{"formula": "A15 Ta3Si", "sg": "Pm-3n", "xc": "DFT-r2SCAN", "Poisson's ratio (Hill average)": 0.325, "longitudinal speed of sound in a polycrystal [km/s]": 4.713, "transverse speed of sound in a polycrystal [km/s]": 2.401, "elastic Debye temperature [K]": 314.2}
{"formula": "rhombohedral Al2 Bi1 La1 O6", "sg": "R32", "xc": "DFT-PBE", "energy of formation [eV/atom]": -2.69}
{"formula": "orthorhombic O4 Si1 Ti1", "sg": "Cmmm", "case": "-0.75% uniaxial strain along [100]", "expt.": "Ti0.5Si0.5O2 (alloy): static permittivity = 23 (sol-gel film calcined at 600 C, 0.5 kHz to 13 MHz, approximate)", "xc": "DFT-PBE", "remark": "doubtful", "static permittivity": 125.5}
{"formula": "Ba2ZrTiO6", "sg": "P4mm", "case": "-2.4% biaxial strain in the (001) plane", "xc": "MACE-MPA-0+D3(BJ) (machine-learned potential)", "energy relative to the unstrained cell [meV/atom]": 14.92, "mean in-plane stress, positive in tension [GPa]": -6.356}
{"formula": "rhombohedral Al1 Ga6 Sb7", "sg": "R3", "xc": "SevenNet-l3i5 (machine-learned potential)", "shear modulus (Hill average) [GPa]": 17.11, "Young's modulus (Hill average) [GPa]": 42.48, "elastic constant C11 [GPa]": 52.62, "elastic constant C12 [GPa]": 16.23, "elastic constant C13 [GPa]": 13.42, "elastic constant C33 [GPa]": 55.32}
{"formula": "monoclinic Co1 Mo2 Ni1 Si8", "sg": "P2/m", "case": "at 12 GPa", "xc": "DFT-PBE", "calculated band gap [eV]": 0.00}
{"formula": "monoclinic ordered W0.5Mo0.5SSe", "sg": "Cm", "case": "+0.8% uniaxial strain along [010]", "expt.": "W0.5Mo0.5SSe (alloy, P63/mmc): optical gap = 1.74 eV (nanostructure, UV-Vis absorbance)", "xc": "GW (G0W0@PBE)", "calculated band gap [eV]": 1.16}
{"formula": "tetragonal Cu2 Hf1 Se4 Zn1", "sg": "I-42m", "case": "at 4 GPa", "xc": "DFT-r2SCAN", "volume [Å³/atom]": 21.7}
{"formula": "SiGe", "sg": "R-3m", "case": "+2% uniaxial strain along [11-20], other dimensions held", "xc": "HSE03", "calculated smallest direct gap [eV]": 1.068}
{"formula": "Br1 Ga1 S1", "case": "two-dimensional (2D) nanosheet", "xc": "DFT-PBEsol", "electron affinity [eV]": 4.86}
{"formula": "trigonal C2 Ge1 Pb3", "sg": "P3m1", "xc": "rev-vdW-DF2", "energy of formation [eV/atom]": 1.18}
{"formula": "L10 TiGa", "case": "+2.4% biaxial strain in the (001) plane, other dimensions held", "xc": "PET-MAD-S 1.6 (machine-learned potential)", "remark": "without LO-TO splitting", "top optical phonon [cm-1]": 253}
{"formula": "orthorhombic Cu1 Li1 O1", "sg": "Cmme", "xc": "DFT-PBEsol", "lowest optical phonon at the zone centre (negative if imaginary) [cm⁻¹]": -129.9}
{"formula": "ordered W0.5Mo0.5S2", "case": "two-dimensional (2D) nanosheet", "xc": "vdW-DF", "calculated smallest direct gap [eV]": 1.609}
{"formula": "rhombohedral S4 Se3 Zn7", "sg": "R3m", "case": "R3m order with 14% unlike pairs", "xc": "DFT-PBEsol", "energy relative to the R3m order with 29% unlike pairs [meV/atom]": -0.153}
{"formula": "tetragonal Cu2 Se2 Tl1", "sg": "I4/mmm", "case": "+1.2% biaxial strain in the (100) plane", "xc": "LDA (VWN)", "calculated band gap [eV]": 0.00}
{"formula": "wurtzite MgS", "sg": "P63mc", "expt.": "MgS (Fm-3m): highest zone-centre phonon = 240 cm⁻¹ (infrared spectroscopy)", "xc": "DFT-PBEsol", "remark": "without LO-TO splitting", "top optical phonon [cm-1]": 339}
{"formula": "monoclinic ordered Ga1.5Al0.5O3", "sg": "Cm", "case": "+0.8% uniaxial strain along [010]", "xc": "PBEsol+D3", "remark": "doubtful", "hole mass (harmonic mean over directions) [m_e]": 3.572}
{"formula": "monoclinic Al1 In1 O3", "sg": "Cm", "xc": "HSE06@PBE", "calculated smallest direct gap [eV]": 3.487}
{"formula": "tetragonal ordered Ba0.5Sr0.5HfO3", "sg": "P4/mmm", "case": "+3% biaxial strain in the (001) plane", "xc": "DFT-r2SCAN", "mean in-plane stress, positive in tension [GPa]": 10.38}
{"formula": "trigonal Al1 Ga2 N1 P2", "sg": "P3m1", "xc": "DFT-PBEsol", "volume [Å³/atom]": 17.1}
{"formula": "xenotime-type ScPO4", "case": "-1% biaxial strain in the (001) plane", "expt.": "unstrained ScPO4 (I41/amd): volume = 10.43 Å³/atom (diffraction)", "xc": "DFT-PBE", "volume [Å³/atom]": 10.7}
{"formula": "cubic Ni3 Pt1", "sg": "Pm-3m", "case": "on the lattice of Ni3Fe", "xc": "PET-OMat-S (machine-learned potential)", "lowest optical phonon at the zone centre (negative if imaginary) [cm⁻¹]": 184.3}
{"formula": "Fe2Ni3Cd3Ga2", "sg": "Cmcm", "xc": "DFT-PBE", "volume [Å³/atom]": 15.5}